{"compound": "cubic Ba3 O5 Sn1", "space_group": "P-43m", "system": "with the lattice vectors of Ba3GeO5", "method": "DFT-HSE06", "Poisson's ratio (Hill average)": 0.408, "longitudinal speed of sound in a polycrystal [km/s]": 4.566, "transverse speed of sound in a polycrystal [km/s]": 1.798, "elastic Debye temperature [K]": 227.0}
{"compound": "cubic C4 Hf3 Ta1", "space_group": "Pm-3m", "method": "DFT-PBEsol", "Poisson's ratio (Hill average)": 0.201, "longitudinal speed of sound in a polycrystal [km/s]": 6.421, "transverse speed of sound in a polycrystal [km/s]": 3.927, "elastic Debye temperature [K]": 566.2}
{"compound": "PtSbSe", "space_group": "P213", "method": "DFT-PBEsol", "Poisson's ratio (Hill average)": 0.335, "longitudinal speed of sound in a polycrystal [km/s]": 4.076, "transverse speed of sound in a polycrystal [km/s]": 2.033, "elastic Debye temperature [K]": 245.5}
{"compound": "cubic Fe1 Ta3", "space_group": "Pm-3n", "method": "DFT-r2SCAN", "Poisson's ratio (Hill average)": 0.316, "longitudinal speed of sound in a polycrystal [km/s]": 4.803, "transverse speed of sound in a polycrystal [km/s]": 2.491, "elastic Debye temperature [K]": 328.9}
{"compound": "cubic Mo1 Ru2 Zn1", "space_group": "Fm-3m", "method": "HSEsol", "Poisson's ratio (Hill average)": 0.308, "longitudinal speed of sound in a polycrystal [km/s]": 6.459, "transverse speed of sound in a polycrystal [km/s]": 3.399, "elastic Debye temperature [K]": 474.6}
{"compound": "cubic Ca1 Cl6 In1", "space_group": "Fm-3m", "method": "DFT-r2SCAN", "Poisson's ratio (Hill average)": 0.359}
{"compound": "cubic Mo2 Ta1", "space_group": "Fd-3m", "system": "with the lattice vectors of TaV2", "method": "DFT-PBEsol", "Poisson's ratio (Hill average)": 0.421, "longitudinal speed of sound in a polycrystal [km/s]": 5.950, "transverse speed of sound in a polycrystal [km/s]": 2.197, "elastic Debye temperature [K]": 303.7}
{"compound": "Pt7Pb", "space_group": "Fm-3m", "system": "on the lattice of Pt7Ge", "method": "DFT-r2SCAN", "Poisson's ratio (Hill average)": 0.406, "longitudinal speed of sound in a polycrystal [km/s]": 4.328, "transverse speed of sound in a polycrystal [km/s]": 1.721, "elastic Debye temperature [K]": 233.8}
{"compound": "rhombohedral thallium hexafluoroantimonate", "space_group": "R-3", "method": "DFT-r2SCAN", "remark": "doubtful: two programs disagree under PBEsol", "Poisson's ratio (Hill average)": 0.305}
{"compound": "cation-ordered rock-salt lithium orthoniobate", "method": "DFT-PBEsol", "Poisson's ratio (Hill average)": 0.244, "longitudinal speed of sound in a polycrystal [km/s]": 6.763, "transverse speed of sound in a polycrystal [km/s]": 3.934, "elastic Debye temperature [K]": 620.3}
{"compound": "trigonal Br1 La1 Ni1 O6", "space_group": "P312", "method": "DFT-PBEsol", "remark": "not the ground state; doubtful: two programs disagree under PBEsol", "Poisson's ratio (Hill average)": 0.335, "longitudinal speed of sound in a polycrystal [km/s]": 6.106, "transverse speed of sound in a polycrystal [km/s]": 3.043, "elastic Debye temperature [K]": 437.7}
{"compound": "tetragonal Co2 Fe1 Nb1", "space_group": "P4/mmm", "method": "DFT-r2SCAN", "remark": "not the ground state; doubtful: it relaxed to a cell whose proportions differ from the given one's by over 8%", "Poisson's ratio (Hill average)": 0.298, "longitudinal speed of sound in a polycrystal [km/s]": 5.978, "transverse speed of sound in a polycrystal [km/s]": 3.209, "elastic Debye temperature [K]": 453.6}
{"compound": "cubic Al1 Pt1 Tc1 Ti1", "space_group": "F-43m", "method": "DFT-r2SCAN", "Poisson's ratio (Hill average)": 0.262, "longitudinal speed of sound in a polycrystal [km/s]": 6.078, "transverse speed of sound in a polycrystal [km/s]": 3.451, "elastic Debye temperature [K]": 469.5}
{"compound": "half-Heusler LuNiSb", "method": "DFT-PBEsol", "Poisson's ratio (Hill average)": 0.240, "longitudinal speed of sound in a polycrystal [km/s]": 4.466, "transverse speed of sound in a polycrystal [km/s]": 2.613, "elastic Debye temperature [K]": 319.8, "experiment": "longitudinal speed of sound = 4.5 km/s (polycrystal, 295 K, ultrasonic pulse measurement), transverse speed of sound = 2.585 km/s (polycrystal, 295 K, ultrasonic pulse measurement)"}
{"compound": "cubic Al2 La6 O1", "space_group": "Fm-3m", "method": "DFT-r2SCAN", "Poisson's ratio (Hill average)": 0.230, "longitudinal speed of sound in a polycrystal [km/s]": 3.652, "transverse speed of sound in a polycrystal [km/s]": 2.162, "elastic Debye temperature [K]": 232.8}
{"compound": "RuSe2", "space_group": "Pa-3", "method": "rev-vdW-DF2", "Poisson's ratio (Hill average)": 0.231, "longitudinal speed of sound in a polycrystal [km/s]": 5.837, "transverse speed of sound in a polycrystal [km/s]": 3.450, "elastic Debye temperature [K]": 435.8}